Compound & Symmetry & System & Theory & Remark & Result & observed \\
\hline
zinc-blende gallium antimonide & F-43m & - & r2SCAN+rVV10 & - & mean linear thermal expansion at 300 K in the full quasi-harmonic approximation by r2SCAN 6.6 10⁻⁶/K; share of the positive part of the expansion at 300 K that modes with a negative Grüneisen parameter cancel, by r2SCAN 16 % & linear thermal expansion coefficient 6.1 10⁻⁶/K (cubic, single crystal, 300 K) \\
K3Au3I8 & C2/c & - & r2SCAN+rVV10 & - & volume 37.3 Å³ per atom & - \\
magnesium zirconate & P2_1/c & - & r2SCAN meta-GGA & - & formation energy -3.36 eV per atom & - \\
Sr2PdIn3 & Cm & (20-1) surface & r2SCAN meta-GGA & on the first side of (20−1), S next to Sr, H to Pd & energy of H2S's fragments side by side in r2SCAN -1.89 eV & - \\
LiSr2Zn & Amm2 & - & r2SCAN meta-GGA & - & shear modulus 8 GPa; Young's modulus 21 GPa & - \\
Ag8Cd4Ge3NbTe12Se4 & Cm & (31-1) surface & r2SCAN+rVV10 & - & surface energy 0.42 J/m² & - \\
NbFeSi2 & Pbam & - & r2SCAN meta-GGA & - & shear modulus 125 GPa; Young's modulus 303 GPa & - \\
Be8HgCd7Si16As32 & I-4 & (102) surface & r2SCAN meta-GGA & - & surface energy 0.75 J/m² & - \\
beryllium oxide & F-43m & - & an optimally tuned hybrid & - & computed band gap 10.49 eV & BeO (adamantine): band gap 10.5 eV (300 K) \\
U2TcN2 & I4/mmm & - & r2SCAN meta-GGA & - & largest atomic moment 1.37 μB; magnetisation 0.47 T; size of the spin polarisation at Fermi level 63 % & - \\
Sc8MgTi9B36 & R-3m & - & r2SCAN meta-GGA & - & bulk modulus 222 GPa & - \\
Ag2WSe4 & I-42m & neutral W vacancy, W-rich & r2SCAN+rVV10 & - & formation energy 2.80 eV & - \\
Sn7GeO16 & Immm & - & r2SCAN meta-GGA & - & formation energy -1.84 eV per atom & - \\
TcCo5Al4 & P4/mmm & - & r2SCAN meta-GGA & - & formation energy -0.39 eV per atom & - \\
Hg8Zn7NiO16 & R-3m & - & r2SCANh & the magnetic order is undecided & net magnetic moment 0.00 μB per atom & - \\
magnesium orthovanadate & Cmce & - & HSE06 hybrid DFT & - & formation energy -2.68 eV per atom & - \\
Tb2Ni2Sn & P4/mbm & (001) surface, slab: large & r2SCAN meta-GGA & - & adsorption energy of O by r2SCAN -3.22 eV & - \\
CdGaSbS & R3m & - & r2SCAN+rVV10 & - & net magnetic moment 0.00 μB per atom & - \\
orthorhombic Y3Ge5 & - & (031) surface & RPBE & - & adsorption energy of whole H2 in RPBE -0.08 eV & - \\
LaAl5 & P6/mmm & - & r2SCAN meta-GGA & - & computed band gap 0.00 eV & - \\
Li3TlCl6 & R3 & - & HSE06 hybrid DFT & - & computed least direct gap 3.58 eV & - \\
Hg2GeSe4 & I-4 & - & a fit to the RPA's screening (on r2SCAN's bands) & - & inverse range of the screening 1.20 Å⁻¹ & - \\
Mn2Pd6Cu & P4_2/mnm & (301) surface & r2SCAN meta-GGA & - & work function 4.78 eV & - \\
CaCu4Al8 & I4/mmm & - & r2SCAN meta-GGA & - & net magnetic moment 0.00 μB per atom & - \\
W3B & Cmcm & (131) surface & r2SCAN meta-GGA & - & work function 4.52 eV & - \\
Ag2FeSnSe4 & Pmn2_1 & - & r2SCAN meta-GGA & - & net magnetic moment 0.00 μB per atom & - \\
Y2MnSe4 & Fd-3m & - & r2SCAN+U & - & largest atomic moment 4.47 μB; magnetisation 0.00 T; lead of parallel spins over the best other order -1 meV per magnetic atom & - \\
manganese tungstate & P2/c & - & r2SCAN+U & - & net magnetic moment 0.00 μB per atom & - \\
hP12-tungsten diboride & - & - & r2SCAN meta-GGA & - & shear modulus 238 GPa; Young's modulus 578 GPa & - \\
Ag2BiCuSe4 & I-42m & (112) surface & r2SCAN+rVV10 & - & surface energy 0.40 J/m² & - \\
Ba3Ga5 & P63/mmc & - & r2SCAN meta-GGA & - & bulk modulus 37 GPa & - \\
Bi2O2(TeO3) & Aem2 & - & HSE06 hybrid DFT & - & computed least direct gap 3.61 eV; computed band gap with spin-orbit coupling 3.43 eV; density 7.63 g/cm³; energy above competing phases -44 meV/atom & band gap 3.21 eV, density 7.78 g/cm³ (smirnite, specific gravity) \\